Calculated properties

(11-20) MgInAlO4 surface (R3m), 6.6 Å slab by PBE+D3(BJ) -> electron affinity 3.96 eV
MgIn2Se4 (R-3m), nanosheet, 2-layer slab by DFT-PBE -> electron affinity 4.65 eV
WSSe (R3m), sheet, 2 layers by SCAN (remark: doubtful) -> electron affinity 3.38 eV
ZrTiO4 (I41/a), (001) surface, 10.4 Å film by DFT-PBE -> electron affinity 4.32 eV
(001) LiAlO2 surface (P41212), 7.8 Å slab by PBE0@PBE -> electron affinity 1.80 eV
(11-20) InGaNAs surface (P3m1), 7.2 Å slab by DFT-PBEsol -> electron affinity 4.38 eV
(111) vacancy-ordered double perovskite Cs2TiCl6 surface, 17.6 Å slab by DFT-PBEsol -> electron affinity 4.31 eV
(110) NaCl-type SnSe surface, 12.6 Å slab by rev-vdW-DF2 -> electron affinity 4.17 eV [observed: SnSe (orthorhombic (GeS-type, Pnma)): electron affinity = 4.03 eV ((100) face, photoemission plus optical absorption)]
HfPtSSe3 (Pm), sheet, 1 layer by DFT-HSE06 (remark: doubtful) -> electron affinity 4.56 eV
Ga2NP (P3m1), (11-20) surface, 3.6 Å film by DFT-PBE -> electron affinity 3.15 eV
ZrSnS4 (P2/m), sheet, 4 layers by DFT-HSE06 -> electron affinity 6.21 eV
In2PSb (P3m1), (11-20) surface, 8.7 Å film by DFT-PBEsol -> electron affinity 3.89 eV
(11-20) LaYO3 surface (P3m1), 5.7 Å slab by DFT-PBE -> electron affinity 1.39 eV
H5As3O10 (P-1), nanosheet, 2-layer slab by PBEsol+D3(BJ) -> electron affinity 3.83 eV
(11-20) CdSnSb2 surface (R3m), 4.7 Å slab by DFT-PBE -> electron affinity 4.21 eV
(10-10) wurtzite GaAs surface (P63mc), 14.0 Å slab by DFT-PBEsol -> electron affinity 4.22 eV [observed: GaAs (F-43m): electron affinity = 4.07 eV (p-type)]
(11-20) BaSrNF surface (R3m), 3.8 Å slab by DFT-PBE -> electron affinity 1.25 eV
(10-10) MgS surface (P63mc), 3.4 Å slab by DFT-PBEsol -> electron affinity 2.23 eV
InGaPAs (P3m1), (11-20) surface, 8.3 Å film by r2SCAN+D3(BJ) -> electron affinity 3.79 eV
GaAlNAs (P3m1), (11-20) surface, 3.6 Å film by DFT-PBEsol -> electron affinity 3.20 eV
(11-20) YLuO3 surface (P3m1), 7.2 Å slab by revPBE -> electron affinity 0.92 eV
(100) Ga3As2P surface (I-4m2), 4.0 Å slab by DFT (LDA) -> electron affinity 3.95 eV
(11-20) MnZnOTe surface (P3m1), 3.9 Å slab by LDA+U -> electron affinity 3.05 eV
(11-20) RbSbF6 surface (R-3), 11.6 Å slab by DFT-r2SCAN -> electron affinity 3.87 eV
(11-20) B2NP surface (P3m1), 8.7 Å slab by optB88-vdW -> electron affinity 3.97 eV
(111) SnF2 surface (Fm-3m), 10.0 Å slab by LAK -> electron affinity 2.48 eV
(100) KAlF4 surface (I-4m2), 7.3 Å slab by r2SCAN+rVV10 -> electron affinity 2.00 eV
SnO2, nanosheet by PBEsol+D3(BJ) -> electron affinity 5.54 eV
(001) RbBiO2 surface (C2/c), 10.1 Å slab by DFT-PBE -> electron affinity 2.15 eV
WMoSeS2Te, nanosheet by DFT-PBE (remark: doubtful) -> electron affinity 4.52 eV
TiSnS4 (C2/m), sheet, 1 layer by PBE+D3(BJ) -> electron affinity 6.28 eV
SnSi2Ge3 (Imm2), (010) surface, 6.1 Å film, hydrogen-capped by HSE06@PBE -> electron affinity 3.16 eV